Calculated properties

HSE06 run on GeO₆Si₂ (C2, monoclinic), aluminum at the silicon position, x_Al = 25% finished: calculated width of the largest electronic gap close to E_F = 4.806 eV, calculated gap between the highest occupied and lowest unoccupied levels = 0.000 eV, total spin magnetic moment of the cell = 1 μ_B, largest local spin magnetic moment μ_spin = 0.246 μ_B
PBE0 run on AlN₂OTa (Cc, monoclinic), tungsten at the tantalum position, 1-in-6 replacement (remark: doubtful) finished: calculated width of the largest electronic gap close to E_F = 2.396 eV
r2SCAN0 run on spinel Mn₂O₄Zn, neutral zinc vacancy defect, simulation box of 28 atoms (remark: not the ground state; doubtful: the step to a band edge, which was taken from another method's bands, may not hold here) finished: calculated width of the largest electronic gap close to E_F = 2.099 eV, calculated gap between the highest occupied and lowest unoccupied levels = 0.000 eV [measured: Mn2O4Zn (spinel, I41/amd): band gap = 1.7 eV (p-type)]
PBEsol run on α-CsF₂H, potassium at the cesium position, 1-in-8 replacement finished: calculated width of the largest electronic gap close to E_F = 6.445 eV, calculated gap between the highest occupied and lowest unoccupied levels = 6.445 eV
rev-vdW-DF2 run on ordered SnS₁.₇₅Se₀.₂₅ (Cm, monoclinic) finished: calculated width of the largest electronic gap close to E_F = 0.777 eV, calculated gap between the highest occupied and lowest unoccupied levels = 0.777 eV
HSE06 run on O₈SiSnZn₄ (I-4, tetragonal), neutral zinc vacancy defect, simulation box of 28 atoms finished: calculated width of the largest electronic gap close to E_F = 2.410 eV, calculated gap between the highest occupied and lowest unoccupied levels = 0.423 eV, total spin magnetic moment of the cell = 2 μ_B, largest local spin magnetic moment μ_spin = 0.657 μ_B
HSE06 run on ScGaAl₂O₆ (scandium gallium aluminum oxide) (R3, rhombohedral), neutral oxygen vacancy defect (site 2 of 2), simulation box of 40 atoms finished: calculated width of the largest electronic gap close to E_F = 4.258 eV, calculated gap between the highest occupied and lowest unoccupied levels = 4.258 eV
HSE06+D3(BJ) run on demicheleite-(Br) (BiSBr) (Pnma), Te substituting for Br, 25% Te finished: calculated width of the largest electronic gap close to E_F = 0.855 eV, calculated gap between the highest occupied and lowest unoccupied levels = 0.000 eV, total spin magnetic moment of the cell = 0.999 μ_B, largest local spin magnetic moment μ_spin = 0.498 μ_B [measured: undoped BiSBr (Pnma): band gap = 1.95 eV (experimental value quoted from Springer Materials)]
PBE run on InGa₂AlO₆ (indium gallium aluminum oxide) (Cm, monoclinic) finished: calculated width of the largest electronic gap close to E_F = 2.116 eV, calculated gap between the highest occupied and lowest unoccupied levels = 2.116 eV
HSE06 run on YScAl₂O₆ (yttrium scandium aluminum oxide) (R3, rhombohedral), mercury at the scandium position, 1-in-4 replacement finished: calculated width of the largest electronic gap close to E_F = 4.639 eV, calculated gap between the highest occupied and lowest unoccupied levels = 0.000 eV, total spin magnetic moment of the cell = 1 μ_B, largest local spin magnetic moment μ_spin = 0.158 μ_B
HSE06@PBE run on rhombohedral In₂S₄Zn, neutral sulfur vacancy defect (next to 3 In and 1 Zn), simulation box of 28 atoms finished: calculated width of the largest electronic gap close to E_F = 1.345 eV, calculated gap between the highest occupied and lowest unoccupied levels = 1.345 eV [measured: undoped In2S4Zn (R3m): band gap = 2.86 eV (300 K, direct, allowed, optical)]
r2SCAN+D3(BJ) run on ordered ZnSe₀.₂₅S₀.₇₅ (P-43m, cubic), indium at the zinc position, 1-in-16 replacement finished: calculated width of the largest electronic gap close to E_F = 1.551 eV, calculated gap between the highest occupied and lowest unoccupied levels = 0.000 eV
r2SCAN run on RbZn4As3 (P4/mmm), neutral As-on-Zn antisite, 32-atom cell finished: calculated width of the largest electronic gap close to E_F = 0.331 eV, calculated gap between the highest occupied and lowest unoccupied levels = 0.000 eV [measured: undoped RbZn4As3 (P4/mmm): band gap = 0.58 eV (polycrystal, Arrhenius fit of intrinsic resistivity above 595 K)]
PW91 run on cubic double perovskite Ba₂MgO₆W, tantalum at the tungsten position, 1-in-4 replacement finished: calculated width of the largest electronic gap close to E_F = 2.813 eV, calculated gap between the highest occupied and lowest unoccupied levels = 0.000 eV
HSEsol run on β-Ge₃N₄, neutral nitrogen vacancy defect (site 1 of 2), simulation box of 42 atoms finished: calculated width of the largest electronic gap close to E_F = 2.060 eV, calculated gap between the highest occupied and lowest unoccupied levels = 0.000 eV, total spin magnetic moment of the cell = 1 μ_B, largest local spin magnetic moment μ_spin = 0.053 μ_B
LDA run on 2H-Te₂W, phosphorus at the tellurium position, 1-in-16 replacement (remark: doubtful: the moment doesn't fit the electron count, so bands are partly filled on this k-mesh) finished: calculated width of the largest electronic gap close to E_F = 0.246 eV, calculated gap between the highest occupied and lowest unoccupied levels = 0.000 eV [measured: Te2W (1T', 6-layer polytype): band gap = 0.06 eV (quantum spin Hall monolayer on bilayer graphene/6H-SiC, scanning tunneling spectroscopy)]